Computed values

| Formula | Symmetry | Case | lab value | Theory | Remark | Result |
|---|---|---|---|---|---|---|
| ZrNiCuAl | F-43m | +1.5% biaxial strain in the (001) plane, other dimensions held | - | LDA | - | electronic density of states near the Fermi level (within about 0.2 eV) 0.469 states/eV per atom; avg. Fermi velocity v<sub>F</sub> 3.735 10⁵ m/s |
| Sr<sub>2</sub>Ag | Pnnm, no. 58 | at a pressure of 2 GPa | - | HSE06 | doubtful: the k-mesh, or the interpolation on it, may be too coarse | electronic density of states near the Fermi level (within about 0.2 eV) 0.641 states/eV per atom |
| V<sub>2</sub>CGe | R3m, no. 160 | - | - | r2SCAN+SOC | - | electronic density of states near the Fermi level (within about 0.2 eV) 0.643 states/eV per atom; avg. Fermi velocity v<sub>F</sub> 2.927 10⁵ m/s |
| tetragonal ScRhPt2 | P4/mmm | - | - | TM | - | electronic density of states near the Fermi level (within about 0.2 eV) 0.799 states/eV per atom; avg. Fermi velocity v<sub>F</sub> 4.324 10⁵ m/s |
| VCrO<sub>2</sub> | R-3m, no. 166 | same cell size and shape as VMoO<sub>2</sub> | - | r²SCAN | - | electronic density of states near the Fermi level (within about 0.2 eV) 0.575 states/eV per atom; avg. Fermi velocity v<sub>F</sub> 3.828 10⁵ m/s; near-E<sub>F</sub> spin polarization 36.11 %; maximum spin magnetic moment on a single atom 2.718 μB |
| delafossite PdCoO<sub>2</sub> | - | - | plasma energy = 0.285 eV (single crystal, along c, 295 K, polarized reflectance), plasma energy = 4.13 eV (in the basal plane, Drude-Lorentz fit to infrared conductivity) | PBEsol | - | electronic density of states near the Fermi level (within about 0.2 eV) 0.163 states/eV per atom; avg. Fermi velocity v<sub>F</sub> 5.265 10⁵ m/s; direction-averaged ω<sub>p</sub> 3.567 eV; bare in-plane plasma frequency ω<sub>p</sub>,ab 4.362 eV; direction-averaged ρλ 22.59 10⁻¹⁶ Ω m²; in-plane ρλ product 15.12 10⁻¹⁶ Ω m² |
| diindium selenide | P-3m1, no. 164 | same cell size and shape as In<sub>2</sub>Te | - | HSEsol+SOC | - | electronic density of states near the Fermi level (within about 0.2 eV) 0.202 states/eV per atom |
| Ti<sub>2</sub>Nb | Cmcm, no. 63 | - | - | PBEsol | - | electronic density of states near the Fermi level (within about 0.2 eV) 1.378 states/eV per atom |
| Ti<sub>7</sub>Ge | Pm-3, no. 200 | - | - | LDA | - | electronic density of states near the Fermi level (within about 0.2 eV) 1.689 states/eV per atom |
| ZnZr3Ti2 | P4/mmm | - | - | r2SCAN-L | - | electronic density of states near the Fermi level (within about 0.2 eV) 1.391 states/eV per atom |
| ordered TiTa<sub>0.5</sub>Nb<sub>0.5</sub>C<sub>2</sub> | P4mm, no. 99 | - | - | r2SCAN+SOC | - | electronic density of states near the Fermi level (within about 0.2 eV) 0.250 states/eV per atom |
| EuB<sub>2</sub> | I4/mmm, no. 139 | - | - | HSE06 | not the ground state | electronic density of states near the Fermi level (within about 0.2 eV) 0.308 states/eV per atom; near-E<sub>F</sub> spin polarization -10.11 %; elastic modulus C<sub>11</sub> 118.2 GPa; elastic modulus C<sub>12</sub> 41.41 GPa; elastic modulus C<sub>13</sub> 0.45 GPa; elastic modulus C<sub>33</sub> 230.8 GPa |
| VIr<sub>2</sub>Zn | P4/mmm, no. 123 | under biaxial strain of +1% in the (001) plane | - | r2SCAN+rVV10 | - | electronic density of states near the Fermi level (within about 0.2 eV) 0.734 states/eV per atom; avg. Fermi velocity v<sub>F</sub> 4.857 10⁵ m/s |
| Mo<sub>2</sub>Co<sub>3</sub>Pt | P-6m2, no. 187 | - | - | AM05 | - | electronic density of states near the Fermi level (within about 0.2 eV) 1.132 states/eV per atom; near-E<sub>F</sub> spin polarization -14.45 %; maximum spin magnetic moment on a single atom 1.224 μB |
| V<sub>2</sub>Te | P4/nmm, no. 129 | - | - | HSE06+D3(BJ) | - | electronic density of states near the Fermi level (within about 0.2 eV) 0.565 states/eV per atom |
| ZrTi3C2S2 | P3m1 | - | - | HSE06 | - | electronic density of states near the Fermi level (within about 0.2 eV) 0.202 states/eV per atom |
| chromium monosilicide | P2<sub>1</sub>3, no. 198 | - | Young's modulus = 269.78 GPa | PBEsol | - | electronic density of states near the Fermi level (within about 0.2 eV) 1.048 states/eV per atom; Hill shear modulus 135.4 GPa; modulus of elasticity (Hill average) 337.6 GPa; elastic modulus C<sub>11</sub> 408.1 GPa; elastic modulus C<sub>12</sub> 128.9 GPa; elastic modulus C<sub>44</sub> 132.7 GPa |
| Ti2W | Cmcm | - | - | r2SCAN+SOC | - | electronic density of states near the Fermi level (within about 0.2 eV) 1.171 states/eV per atom |
| Ti<sub>4</sub>WZn<sub>3</sub> | P4/mmm, no. 123 | - | - | LDA | - | electronic density of states near the Fermi level (within about 0.2 eV) 0.746 states/eV per atom |
| ZrVW | P4/nmm, no. 129 | - | - | r²SCAN | - | electronic density of states near the Fermi level (within about 0.2 eV) 1.134 states/eV per atom; direction-averaged ω<sub>p</sub> 4.692 eV; bare in-plane plasma frequency ω<sub>p</sub>,ab 5.149 eV; ω<sub>p</sub> ∥ c 3.611 eV; direction-averaged ρλ 8.580 10⁻¹⁶ Ω m²; in-plane ρλ product 7.068 10⁻¹⁶ Ω m² |
| LaYBi<sub>2</sub> | R-3m, no. 166 | under biaxial strain of -1% in the (10-10) plane | - | r²SCAN | - | electronic density of states near the Fermi level (within about 0.2 eV) 0.108 states/eV per atom; E<sub>strain</sub> 2.077 meV atom⁻¹; mean biaxial stress (tension positive) -0.978 GPa |
| Ta<sub>2</sub>AlC | R3m, no. 160 | same cell size and shape as Ta<sub>2</sub>InC | - | PBEsol | - | electronic density of states near the Fermi level (within about 0.2 eV) 0.379 states/eV per atom; avg. Fermi velocity v<sub>F</sub> 5.145 10⁵ m/s |
| CrFe4Pd | F-43m | - | - | PBEsol | doubtful | electronic density of states near the Fermi level (within about 0.2 eV) 0.757 states/eV per atom; near-E<sub>F</sub> spin polarization -10.41 %; maximum spin magnetic moment on a single atom 2.277 μB |
| BaSrPdSi | R3m, no. 160 | - | - | PBEsol | - | electronic density of states near the Fermi level (within about 0.2 eV) 0.657 states/eV per atom; Hill shear modulus 7.68 GPa; modulus of elasticity (Hill average) 20.38 GPa; elastic modulus C<sub>11</sub> 55.14 GPa; elastic modulus C<sub>12</sub> 21.42 GPa; elastic modulus C<sub>13</sub> 5.26 GPa |
| Sc<sub>2</sub>TiZn<sub>6</sub> | P6/mmm, no. 191 | - | - | MS-PBEl | - | electronic density of states near the Fermi level (within about 0.2 eV) 0.551 states/eV per atom; near-E<sub>F</sub> spin polarization 2.21 %; maximum spin magnetic moment on a single atom 0.786 μB |
| BaAu<sub>2</sub>Zn<sub>2</sub> | I4/mmm, no. 139 | - | - | WC | - | electronic density of states near the Fermi level (within about 0.2 eV) 0.459 states/eV per atom |
| TiTaPd<sub>2</sub>Si<sub>2</sub> | Amm2, no. 38 | - | - | rVV10 | - | electronic density of states near the Fermi level (within about 0.2 eV) 0.778 states/eV per atom |
| Au<sub>2</sub>Al<sub>3</sub> | P-3m1, no. 164 | same cell size and shape as Pt<sub>2</sub>Al<sub>3</sub> | - | LDA | - | electronic density of states near the Fermi level (within about 0.2 eV) 0.234 states/eV per atom |
| TiOsP | P-62m, no. 189 | - | - | BLYP | - | electronic density of states near the Fermi level (within about 0.2 eV) 0.731 states/eV per atom |
| CuSn<sub>2</sub> | Pnnm, no. 58 | - | - | rev-vdW-DF2 | - | electronic density of states near the Fermi level (within about 0.2 eV) 0.368 states/eV per atom |
| Pb4GeSn3 | Amm2 | -2.4% biaxial strain in the (010) plane | - | PBEsol | - | electronic density of states near the Fermi level (within about 0.2 eV) 0.175 states/eV per atom; E<sub>strain</sub> 8.451 meV atom⁻¹; mean biaxial stress (tension positive) -1.552 GPa |
| YZrCu<sub>2</sub> | Fm-3m, no. 225 | - | - | r2SCAN+D3(BJ)-ATM | - | electronic density of states near the Fermi level (within about 0.2 eV) 1.006 states/eV per atom; avg. Fermi velocity v<sub>F</sub> 3.000 10⁵ m/s; near-E<sub>F</sub> spin polarization 43.67 %; maximum spin magnetic moment on a single atom 0.396 μB |